Within r2SCAN+D3(BJ), In2TeSe in #164 is found to have a volume of 32.8 Å³ per atom. FeCo4Pd6Cu in Pmm2 was studied in GGA-PBEsol, where its volume equals 12.9 Å³ per atom. Ga2NP in #8 was studied in PET-MAD-S 1.6 (machine-learned potential), where its volume equals 15.5 Å³ per atom. Within HSE, LiRbBr2 in #71 is found to have a volume of 32.1 Å³ per atom. In the lab, LiRbBr2 (Cmcm) shows a volume of 31.56 Å³/atom (diffraction). Sc4CNS2 in #10 was studied in r²SCAN, where its volume equals 14.7 Å³ per atom. AlGa2CuSr in #119 was studied in r2SCAN+SOC, where its volume equals 19.7 Å³ per atom. niobium subcarbide in #164 was studied in mBEEF, where its volume equals 13.9 Å³ per atom. InAlRhIrFe2Hf2 in #24 was studied in PET-OMat-S (machine-learned potential), where its volume equals 15.4 Å³ per atom. Pd4InSb3 in #44 was studied in r²SCAN, where its volume equals 20.4 Å³ per atom. Within r²SCAN, Ga2NiY in #63 is found to have a volume of 17.1 Å³ per atom. In the lab, Ga2NiY (Cmcm) shows a volume of 17.18 Å³/atom (diffraction). Within optB88-vdW, PbSnGa2Pt2Ba2Ge2 in #5 is found to have a volume of 25.0 Å³ per atom. CdNa2Br2Cl2 in #65 was studied in GGA-PBEsol, where its volume equals 26.3 Å³ per atom. Within GGA-PBEsol, Ni6Sn4InBi in Amm2 is found to have a volume of 17.1 Å³ per atom. Zn6NbTa in #25 was studied in SevenNet-l3i5 (machine-learned potential), where its volume equals 15.9 Å³ per atom. ilmenite-type LiNbO3 in R-3 was studied in GGA-PBEsol, where its volume equals 11.0 Å³ per atom. When it is measured, the volume is 11.26 Å³/atom (diffraction). Within GGA-PBEsol, PdCaSeO6 in #149 is found to have a volume of 12.0 Å³ per atom.